When TlRh₂SbO₆ in R3̄, no. 148 is calculated with r2SCAN+rVV10, the computed smallest direct gap is 2.11 eV.

When RbCu₂I₃ in Cmcm, no. 63 is calculated with HSE06 hybrid DFT, the computed smallest direct gap is 3.16 eV.

We ran HSE06 hybrid DFT on BaCdO2 in Pnma and found that its computed smallest direct gap is 2.45 eV, its D_calc is 6.92 g/cc and its energy above the convex hull of competing phases is -26 meV atom⁻¹.

We ran r2SCAN meta-GGA on Rb₃KBr₄ in Pm3̄m, no. 221 and found that its computed smallest direct gap is 4.90 eV.

We ran r2SCANh on SrLaF₅ in P4/mmm, no. 123 and found that its computed smallest direct gap is 7.11 eV, its D_calc is 5.56 g/cc and its energy above the convex hull of competing phases is 100 meV atom⁻¹.

We ran HSE06 hybrid DFT on CdZnB₂O₅ in Pc, no. 7 and found that its computed smallest direct gap is 4.26 eV.

We ran r2SCAN+U on KFeSiO₄ in I4̄, no. 82 and found that its computed smallest direct gap is 3.55 eV.

When Sc₃AlO₆ in R3̄, no. 148 is calculated with HSE06 hybrid DFT, the computed smallest direct gap is 6.34 eV.

When ArFeF4 in P21/c is calculated with HSE06 hybrid DFT, the computed smallest direct gap is 2.71 eV.

Measurements on NaNbO3 (Pbcm) find a smallest direct gap of 4.45 eV (295 K, spectroscopic ellipsometry). When NaNbO₃ in Fd3̄m, no. 227 is calculated with HSE06 hybrid DFT, the computed smallest direct gap is 4.53 eV.

We ran r2SCAN+U on MnSO₄ in Pnma, no. 62 and found that its computed smallest direct gap is 4.90 eV.

Experiment gives AgSbS2 (C2/c) a band gap of 1.7 eV (miargyrite). When monoclinic AgSbS₂ in C2/c, no. 15 is calculated with HSE06 hybrid DFT, the computed smallest direct gap is 2.15 eV.

We ran HSE06 hybrid DFT on K₃AuSn₂O₃ in P3̄m1, no. 164 and found that its computed smallest direct gap is 1.82 eV.

When Hg₃O₂I in P1̄, no. 2 is calculated with HSE06 hybrid DFT, the computed smallest direct gap is 1.04 eV.

We ran r2SCAN+rVV10 on CsLiCl₂ in I4̄m2, no. 119 and found that its computed smallest direct gap is 6.10 eV.

We ran HSE06 hybrid DFT on CsAgBr₂ in P4/nmm, no. 129 and found that its computed smallest direct gap is 3.53 eV, its D_calc is 4.48 g/cc and its energy above the convex hull of competing phases is 4 meV atom⁻¹.